Computed values

SevenNet-l3i5 (machine-learned potential) run on tetragonal CdAlTlTe₄ (I-4) finished: lowest optical phonon at the zone centre (negative if imaginary) = 42.59 cm⁻¹
MACE-MPA-0 (machine-learned potential) run on tetragonal IrCuAl₄ (P4/mmm) finished: shear modulus (Hill average) = 54.62 GPa, Young's modulus (Hill average) = 142.0 GPa, elastic constant C11 = 219.8 GPa, elastic constant C12 = 43.50 GPa, elastic constant C13 = 72.72 GPa, elastic constant C33 = 257.4 GPa
WC run on monoclinic HfPtS₄ (P2/m) finished: calculated smallest direct gap = 0.859 eV
r2SCAN meta-GGA run on La3Ag (P63/mmc) finished: density of states within about 0.2 eV of the Fermi level = 1.091 states/eV per atom
r2SCAN meta-GGA run on orthorhombic Pb₃HfTi₂O₉ (Cmmm) (remark: doubtful) finished: mean electron effective mass = 0.79 m_e
DFT (PBEsol) run on tetragonal CoFePt₂ (P4/mmm) (remark: not the ground state) finished: density of states within about 0.4 eV of the Fermi level = 1.243 states/eV per atom, largest spin moment on one atom = 2.963 μB
DFT (PBE) run on rhombohedral Ca₆ZnCoTi₂O₁₂ (R32) finished: net magnetic moment = 0.14 μB/atom
r2SCAN meta-GGA run on trigonal Al₇Ge₂Si₇ (P3m1) finished: volume = 22.3 Å³/atom
DFT (PBEsol) run on LiZn (Cmmm) finished: volume = 14.5 Å³/atom; vs experiment: LiZn (Fd-3m): volume 15.14 Å³/atom (diffraction)
SevenNet-0 (machine-learned potential) run on tetragonal LaSH (P4/nmm) finished: shear modulus (Hill average) = 35.18 GPa, Young's modulus (Hill average) = 92.29 GPa, elastic constant C11 = 139.0 GPa, elastic constant C12 = 59.02 GPa, elastic constant C13 = 61.37 GPa, elastic constant C33 = 101.5 GPa
DFT (PBEsol) run on tetragonal NbP (niobium monophosphide) (I4₁md), -0.8% axial strain in the [110] direction finished: calculated band gap = 0.00 eV; vs experiment: unstrained NbP (I41md): band gap 0 eV (a metal, no gap)
DFT (PBEsol) run on cubic K₂SeBr₆ (potassium hexabromoselenate(IV)) (Fm-3m), +0.75% isotropic strain within the (001) plane (remark: doubtful) finished: hole mass (harmonic mean over directions) = 0.955 m_e